Calculations on Cu2InO4 (I4_1/a) with r²SCAN yield a cell volume per atom of 10.3 Å³ per atom.

With r²SCAN, we obtain for InAlO3 (C2/m) a crystal density of 5.35 g/cm3, a signed distance to the hull of all other phases (positive above) of 37 meV/atom and a cohesive energy (E_coh) of 5.45 eV atom⁻¹.

Calculations on K2Ni2C12O12·2H2O (P2_1/c) with HSE06 yield a theoretical direct gap Eg^dir of 4.37 eV.

Calculations on Ruddlesden-Popper barium orthoplumbate with r²SCAN yield a net spin moment of 0.00 μB per atom.

With r²SCAN, we obtain for a (102)-oriented surface of Mg2PdAg (P4/mmm) a surface energy per unit area of 1.05 J/m².

Calculations on a (110)-oriented surface of Cd3BeTe4 (I-42m) with band alignment in G0W0 (on r2SCAN's bands) yield a G₀W₀ ionization energy (IE) of the lowest-energy facet of 6.36 eV and a depth of the G0W0 quasiparticle conduction band edge below the vacuum level of 4.03 eV.

With r2SCAN+U, we obtain for Sr2NiTeO6 (P2_1/c) a formation enthalpy of -2.23 eV atom⁻¹.

Calculations on a (-111)-oriented surface of Sn15CH64 (P1) with r2SCAN+rVV10 yield a surface energy per unit area of 0.10 J/m².

With r²SCAN, we obtain for parascandolaite (potassium magnesium fluoride) a shear modulus μ of 51 GPa and an E of 127 GPa. As measured, it has a shear modulus of 47 GPa (cubic perovskite).

Calculations on B2 VMn (without spin polarization) with r²SCAN yield a cell volume per atom of 11.6 Å³ per atom. Experiment gives VMn (Pm-3m) a volume of 12.19 Å³/atom (diffraction).

Calculations on Cu2Al2TeS3 (C2) with r²SCAN yield a cell volume per atom of 20.3 Å³ per atom.

With r2SCAN+rVV10, we obtain for calcium selenogallate (P-3m1) a formation enthalpy of -1.08 eV atom⁻¹.